| crystal | case | functional | volume per atom [Å³/atom] | expt. |
|---|---|---|---|---|
| rock-salt ZnO | - | LDA | 9.5 | ZnO (P63mc): volume 11.80 Å³/atom (diffraction) |
| ilmenite-type CoTiO3 | under biaxial strain of +1.5% in the (10-10) plane | PBE | 10.5 | unstrained CoTiO3 (R-3): volume 10.31 Å³/atom (diffraction) |